First-principles data

V2AgS4 in Imm2, orthorhombic; PBEsol+DMFT; largest long-lived d-shell local moment in the paramagnetic state: 0.496 μB; maximum equal-time d-shell moment: 1.848 μB; effective mass enhancement: 1.562
HfTaCN in P3m1, trigonal, (11-20) slab, 7.7 Å thick; r²SCAN; calculated energy band gap: 0.00 eV
Sr3Fe3Si2SbO14 in P321, trigonal, substitutional Ni on the Fe site, 1-in-6 replacement; HSE06 (remark: not the ground state); energy of substitution: 2.16 eV
LaRhAsO in P4/nmm, (100) surface, 4.1 Å film; LDA; work function: 4.52 eV
BaV2P2 in I4/mmm, tetragonal, substitutional Cr on the vanadium site, 1-in-10 replacement; HSE12; average DOS within approximately ±0.4 eV of the Fermi level: 0.389 states/eV per atom
GeGaSbSe, substitutional In on the Ge site in a sheet, 1-in-9 replacement; PBEsol (remark: doubtful); work function: 4.78 eV
Sc6Sb5Se in C2/m, monoclinic; r2SCAN+D3(BJ)-ATM; average DOS within approximately ±0.4 eV of the Fermi level: 0.257 states/eV per atom
Ni3Se4O10Cl2 in C2/m, monoclinic; HSE06 (remark: not the ground state); calculated largest gap near E_F: 4.516 eV; calculated E_LUMO − E_HOMO: 4.516 eV; maximum atom-resolved spin moment: 1.748 μB
Ni3Al2 in Fdd2, orthorhombic; HSE06 (remark: doubtful: it includes the strain energy of another functional's geometry); formation energy: -0.53 eV/atom
VB3 in C2/m, monoclinic, (001) slab, 11.0 Å thick; r²SCAN; ⟨d_NN⟩: 1.836 Å; vertical distance between the film's topmost and bottommost nuclei: 9.344 Å; shortest interatomic distance d_min: 1.699 Å
Au6CuSn12 in R-3, rhombohedral, (10-11) slab, 7.7 Å thick; HSE06; calculated energy band gap: 0.00 eV
YIr6Ge3Si in P-6m2, hexagonal, neutral Ir vacancy (12-fold site), 33-atom supercell; HSE06; average DOS within approximately ±0.4 eV of the Fermi level: 0.254 states/eV per atom
RaSr2S3 in P-3m1, trigonal, (11-20) slab, 8.7 Å thick; HISS; ionization energy: 4.92 eV
MoP2 in Cmc21, orthorhombic, (100) slab, 7.8 Å thick; PBEsol; average DOS within approximately ±0.2 eV of the Fermi level: 0.752 states/eV per atom
MoO2 in Fm-3m, cubic, (110) slab, 8.7 Å thick; PBEsol+DMFT; largest long-lived d-shell local moment in the paramagnetic state: 1.855 μB; maximum equal-time d-shell moment: 2.182 μB
CeCo3B2 in P6/mmm; HSE06; average DOS within approximately ±0.4 eV of the Fermi level: 0.353 states/eV per atom
Ag7Cu2In3 in Pm, monoclinic, substitutional Sn on the In site (12-fold site), 1-in-9 replacement; LDA (remark: doubtful: it includes the strain energy of another functional's geometry); energy of substitution: 0.10 eV
Rb4Al3In3 in Imm2; HSE06 (remark: doubtful: the cell and its end members may not have kept one structure); formation energy referenced to the I4/mmm phases of Rb2In3 and Rb2Al3: 45.17 meV/atom
ZrIrP in P31m, Ru substituting for Ir, 1 in 9; r²SCAN; energy of substitution: -0.19 eV
Hf2Zr3C2N3 in R3m, B substituting for C (next to 3 Hf and 3 Zr), 1 in 8; SevenNet-l3i5 (machine-learned potential); energy of substitution: 0.72 eV
hcp Ca in P63/mmc, (0001) surface, 12.8 Å film; HSE06; calculated energy band gap: 0.00 eV [experimental value: bulk Ca (Fm-3m): band gap 0 eV (a metal, no gap)]
CdZnSi2As4 in I-4; optPBE-vdW; calculated largest gap near E_F: 0.826 eV; calculated E_LUMO − E_HOMO: 0.826 eV
Au3In3Sn2 in Pmm2, orthorhombic, (110) slab, 9.5 Å thick; PBEsol; work function: 4.40 eV
PdNb2Te6 in C2/m, monoclinic, nanosheet, 1L; rVV10; formation energy: -0.22 eV/atom